{"compound": "ordered GaSb0.75As0.25", "space_group": "#121", "method": "phonons at Γ and the response to a field (r²SCAN+rVV10)", "static relative permittivity supplied to AMSET": 15.9, "effective PO phonon energy ħω_PO [meV]": 30}
{"compound": "HgGeSe3", "space_group": "#20", "method": "r²SCAN+rVV10", "density [g/cm^3]": 6.14, "energy above the convex hull of competing phases [meV per atom]": 21, "cohesion energy [eV per atom]": 2.85}
{"compound": "LaYTi2O5S2", "space_group": "#107", "system": "gap: HSE06, wavelength: 589, thickness: 500", "method": "DFT-r2SCAN", "calculated Kane energy parameter of the lowest vertical band-to-band transition [eV]": 0.01}
{"compound": "BiGaO3", "space_group": "Cmc21", "method": "DFT-r2SCAN", "volume [A^3/atom]": 13.0}
{"compound": "pyrite-type MgTe2", "system": "temperature: 600, bands: hse06, carriers: electrons, doping: 19", "method": "perturbation theory (r²SCAN)", "ion-clamped dielectric constant passed to AMSET": 8.8}
{"compound": "OsBeSi", "space_group": "Fdd2", "system": "temperature: 300", "method": "Boltzmann equation in PET-MAD, on a structure that the potential relaxed and DFT didn't", "relative coherence contribution to the lattice thermal conductivity at 300 K (BTE, machine-learned potential) [%]": 1.01, "four-phonon scattering fraction for heat-carrying phonons at 300 K (BTE, MLIP) [%]": 3.1, "MLIP-BTE mean free path Λ_50 at 50% thermal conductivity accumulation at 300 K [nm]": 67.9, "lattice thermal conductivity along the a axis at 300 K from the Boltzmann transport equation with a machine learning interatomic potential [W/(m·K)]": 20.70, "κ_L along b at 300 K (BTE, MLIP) [W/(m·K)]": 22.22, "κ_L,c(300 K) from MLIP + phonon BTE [W/(m·K)]": 16.37}
{"compound": "AlB2-type ScB2", "method": "DFT-r2SCAN", "B_0 [GPa]": 196, "expt.": "bulk modulus 196 GPa (powder, high-pressure X-ray diffraction)"}
{"compound": "delafossite CuAlO2", "space_group": "R-3m", "system": "temperature: 300, mass of: Al, mass: 69.7", "method": "Boltzmann equation in the hybrid HSE06, with Al's mass set to 69.7", "wave-like tunneling fraction of κ_L at 300 K from the HSE06 Boltzmann transport equation with one element's atomic mass altered [%]": 0.25, "relative contribution of four-phonon processes to the scattering of heat-carrying modes at 300 K, from the HSE06 Boltzmann transport equation with the atomic mass of one element modified [%]": 8.7, "phonon mean free path at 50% cumulative lattice thermal conductivity at 300 K (BTE, HSE06, one element's mass changed) [nm]": 192.0, "lattice thermal conductivity along the a axis at 300 K from the Boltzmann transport equation using HSE06, with the mass of one element altered [W/(m·K)]": 39.11, "κ_L along b at 300 K (BTE, HSE06, one element's mass modified) [W/(m·K)]": 39.11, "lattice thermal conductivity along the c axis at 300 K (BTE, HSE06) with the atomic mass of one element altered [W/(m·K)]": 63.87}
{"compound": "Sc2Si3O9", "space_group": "#2", "method": "DFT-r2SCAN", "volume [A^3/atom]": 11.5}
{"compound": "La2Cu2O5", "space_group": "P-1", "method": "r²SCAN+U", "calculated electronic band gap [eV]": 1.35}
{"compound": "wurtzite CdSe", "space_group": "#186", "system": "wavelength: 630, thickness: 500, diameter: 5, bias: 0, gap: HSE06, bands: semilocal", "method": "AMSET (on r²SCAN's bands)", "photodiode electron mobility μ_n [cm²/(V s)]": 493.4, "hole drift mobility in the photodiode [cm²/(V s)]": 17.8}
{"compound": "RhPO4", "space_group": "#63", "system": "start: r²SCAN", "method": "G0W0 from r²SCAN", "smallest vertical quasi-particle gap at the G₀W₀ level with an r²SCAN reference [eV]": 2.88, "ΔE_g (direct minus fundamental, G0W0 from r²SCAN) [eV]": 0.15}